DFT results

barium tin oxide (Ba₆SnO₈) (Fm3̄m)
functional: GW (G0W0 from HSE06)
calculated band gap: 3.1 eV

NbAg4 (C2/m)
functional: DFT-PBEsol
density: 10.40 g/cm³
mean distance to the nearest neighbour: 2.825 Å
lattice constant a: 8.958 Å
lattice constant b: 4.167 Å
lattice constant c: 6.332 Å
β of the conventional cell: 134.9 °

cobalt palladium platinum telluride (CoPd₂PtTe₆) (R3̄)
functional: SOGGA
volume: 22 Å³/atom

MnMg₂IBr₅ (Cm), spins alternating (110) planes
functional: MS0
largest spin moment on one atom: 4.528 μB

In₄NPSb₂ (R3m), +1.5% biaxial strain in the (0001) plane
functional: DFT (LDA)
calculated band gap: 0.0 eV

FeCo₃Au₃ intermetallic (Cm), -1.5% uniaxial strain along [100]
functional: DFT-PBEsol
net magnetic moment: 1.1 μB/atom

Ga₅P₂AsSb₂ (Imm2)
functional: hybrid DFT (HSE06)
calculated smallest direct gap: 0.957 eV

C₆H₈O₄ (P1)
functional: PET-MAD-S 1.6+D3(BJ) (machine-learned potential)
volume: 9 Å³/atom
observed: volume = 9.21 Å³/atom (293 K, diffraction)

L12 Ni3Ge (Pm-3m)
functional: rVV10
volume: 12 Å³/atom

Ru₂CoNi₄ intermetallic (Imm2)
functional: DFT (r2SCAN)
density of states within about 0.2 eV of the Fermi level: 1.253 states/eV per atom
spin polarisation near the Fermi level: -33.14 %
largest spin moment on one atom: 1.903 μB

AgCuBi intermetallic (I4/mmm)
functional: SCAN+rVV10
calculated band gap: 0.0 eV

C₆H₁₀O₆ (C2), at 2 GPa
functional: evGW0@r²SCAN
calculated band gap: 8.3 eV

TaRb₃SeTe₃ (R3m)
functional: revM11
calculated band gap: 6.4 eV

PtLaPO (P4/nmm)
functional: LDA (VWN)
density of states within about 0.2 eV of the Fermi level: 0.351 states/eV per atom

HgCdSSe (P3m1)
functional: MS-B86bl
remark: doubtful: the gap is so narrow that the bands may be crossed or inverted
calculated smallest direct gap: 0.075 eV

beryllium manganese sulfide (BeMnS₂) (I4̄2d)
functional: DSH
calculated smallest direct gap: 4.312 eV
largest spin moment on one atom: 4.574 μB
median energy of the optical transitions: 9.509 eV